DFT results

At the r²SCAN+rVV10 shifted to the HSE06 gap level, monoclinic Be(BH$_4$)$_2$ [C2/c, No. 15] shows a static refractive index n(0) of 1.63, a high-frequency dielectric constant ε$_∞$ of 2.67, a refractive index n (λ = 589 nm) of 1.65, a birefringence in the long-wavelength limit of 0.089, a birefringence at a wavelength of 589 nm of 0.095 and an Abbe number (ν$_d$) of 49.
According to r²SCAN shifted to the HSE06 gap, monoclinic Sm$_2$(CN$_2$)$_3$ [C2/m, No. 12] has a static refractive index n(0) of 2.07, a high-frequency dielectric constant ε$_∞$ of 4.30, a refractive index n (λ = 589 nm) of 2.14, a birefringence in the long-wavelength limit of 0.745, a birefringence at a wavelength of 589 nm of 0.832 and an Abbe number (ν$_d$) of 22.
At the r²SCAN+rVV10 shifted to the HSE06 gap level, Tl3Y3HfS8 [R-3m] shows a static refractive index n(0) of 2.53, a high-frequency dielectric constant ε$_∞$ of 6.38, a refractive index n (λ = 589 nm) of 2.72, a birefringence in the long-wavelength limit of 0.069, a birefringence at a wavelength of 589 nm of 0.096 and a direct absorption onset at α = 1 μm⁻¹ of 2.81 eV.
At the r²SCAN+rVV10 shifted to the HSE06 gap level, triclinic cesium mercury indium bromide (CsHg$_2$InBr$_4$) [P1, No. 1] shows a static refractive index n(0) of 2.04, a high-frequency dielectric constant ε$_∞$ of 4.16, a refractive index n (λ = 589 nm) of 2.14, a birefringence in the long-wavelength limit of 0.084, a birefringence at a wavelength of 589 nm of 0.129 and an Abbe number (ν$_d$) of 12.
According to r²SCAN shifted to the HSE06 gap, mullite-type Bi$_2$Ga$_4$O$_9$ has a static refractive index n(0) of 2.02, a high-frequency dielectric constant ε$_∞$ of 4.09, a refractive index n (λ = 589 nm) of 2.07, a birefringence in the long-wavelength limit of 0.030, a birefringence at a wavelength of 589 nm of 0.031 and an Abbe number (ν$_d$) of 28. Experiment gives it a refractive index of 2.113 (at 580 nm, middle principal value, prism method).
According to r²SCAN+U shifted to the HSE06 gap, triclinic ZnCrSF$_5$ [P1, No. 1] has a static refractive index n(0) of 1.65, a high-frequency dielectric constant ε$_∞$ of 2.71, a refractive index n (λ = 589 nm) of 1.69, a birefringence in the long-wavelength limit of 0.188, a birefringence at a wavelength of 589 nm of 0.232 and a direct absorption onset at α = 1 μm⁻¹ of 2.72 eV.
At the r²SCAN+rVV10 shifted to the HSE06 gap level, orthorhombic cesium gadolinium manganese selenide (CsGdMnSe$_3$) [Cmcm, No. 63] shows a static refractive index n(0) of 2.26, a high-frequency dielectric constant ε$_∞$ of 5.12, a refractive index n (λ = 589 nm) of 2.40, a birefringence in the long-wavelength limit of 0.171, a birefringence at a wavelength of 589 nm of 0.242 and an Abbe number (ν$_d$) of 11.
At the r²SCAN shifted to the HSE06 gap level, Rb2KMg3H9 [R-3m] shows a static refractive index n(0) of 1.73, a high-frequency dielectric constant ε$_∞$ of 2.99, a refractive index n (λ = 589 nm) of 1.77, a birefringence in the long-wavelength limit of 0.018, a birefringence at a wavelength of 589 nm of 0.021 and an Abbe number (ν$_d$) of 25.